DFT results

SbCN3 in R-3c, #167
functional: HSE06, of the electrons alone, at long wavelengths
birefringence Δn: 0.406
refractive index (RI): 2.539

CsPb2ClF4 in R-3m
functional: r2SCAN, of the electrons alone, at long wavelengths
birefringence Δn: 0.043
refractive index (RI): 1.748

Ga3AsO6 in P-3
functional: r2SCAN, of the electrons alone, at long wavelengths
birefringence Δn: 0.100
refractive index (RI): 1.949

Pd3Cs2Se4 in Fmmm, #69
functional: r2SCAN, of the electrons alone, at long wavelengths
birefringence Δn: 0.508
refractive index (RI): 2.612

Pd2NaS3 in P6_3mc, #186
functional: r2SCAN, of the electrons alone, at long wavelengths
birefringence Δn: 1.264
refractive index (RI): 3.244

hexagonal BaBr2 in P-62m
functional: r2SCAN, of the electrons alone, at long wavelengths
birefringence Δn: 0.025
refractive index (RI): 1.873
lab value: BaBr2 (orthorhombic, Pnma): refractive index 1.75 (at 589 nm)

bismuthyl iodide in I4/mmm, #139
functional: r2SCAN, of the electrons alone
birefringence Δn: 0.590
refractive index (RI): 2.438

caesium tellurite in P321, #150
functional: r2SCAN, of the electrons alone, at long wavelengths
birefringence Δn: 0.036
refractive index (RI): 1.697

Lu2CN2Cl4 in C2/m, #12
functional: r2SCAN, of the electrons alone
birefringence Δn: 0.251
refractive index (RI): 1.691

TaSr3LiO6 in R-3c, #167
functional: HSE06, of the electrons alone, at long wavelengths
birefringence Δn: 0.023
refractive index (RI): 1.874

RbB2F7 in Pc, #7
functional: r2SCAN, of the electrons alone, at long wavelengths
birefringence Δn: 0.014
refractive index (RI): 1.338

SnNaP in R3m, #160
functional: r2SCAN, of the electrons alone, at long wavelengths
birefringence Δn: 0.665
refractive index (RI): 2.991

gallium(II) selenide in C2/m, #12
functional: r2SCAN, of the electrons alone
birefringence Δn: 0.455
refractive index (RI): 2.570
lab value: GaSe (phase not stated): size of the birefringence 0.35 (at 1000 nm, approximate value), refractive index 2.94 (at 589 nm)

Y3LiSiSe7 in P6_3, #173
functional: r2SCAN, of the electrons alone, at long wavelengths
birefringence Δn: 0.038
refractive index (RI): 2.758

Na2BaAg2Se3 in P-4m2
functional: r2SCAN, of the electrons alone, at long wavelengths
birefringence Δn: 0.128
refractive index (RI): 2.532

potassium tetrabromoplatinate in P4/mmm, #123
functional: r2SCAN, of the electrons alone, at long wavelengths
birefringence Δn: 0.186
refractive index (RI): 1.740

thallium hexachlorostannate in Fm-3m, #225
functional: r2SCAN, of the electrons alone, at long wavelengths
birefringence Δn: 0.000
refractive index (RI): 1.936
lab value: refractive index 1.886 (powder, at 589 nm, grain immersion in white light)

SbS2 in C2/m, #12
functional: r2SCAN, of the electrons alone, at long wavelengths
birefringence Δn: 0.840
refractive index (RI): 3.459

SbI3Cl8 in P-1, #2
functional: r2SCAN, of the electrons alone
birefringence Δn: 0.494
refractive index (RI): 2.002

ScKCl4 in Cmcm, #63
functional: r2SCAN, of the electrons alone, at long wavelengths
birefringence Δn: 0.020
refractive index (RI): 1.723

ScAgS2 in R-3m, #166
functional: r2SCAN, of the electrons alone, at long wavelengths
birefringence Δn: 0.135
refractive index (RI): 2.835

Na3KCl4 in Pm-3m, #221
functional: r2SCAN, of the electrons alone, at long wavelengths
birefringence Δn: 0.000
refractive index (RI): 1.543

lithium rhodanide in C2/m, #12
functional: r2SCAN, of the electrons alone, at long wavelengths
birefringence Δn: 0.435
refractive index (RI): 1.757

CaLiAs in Pnma, #62
functional: r2SCAN, of the electrons alone, at long wavelengths
birefringence Δn: 0.047
refractive index (RI): 2.808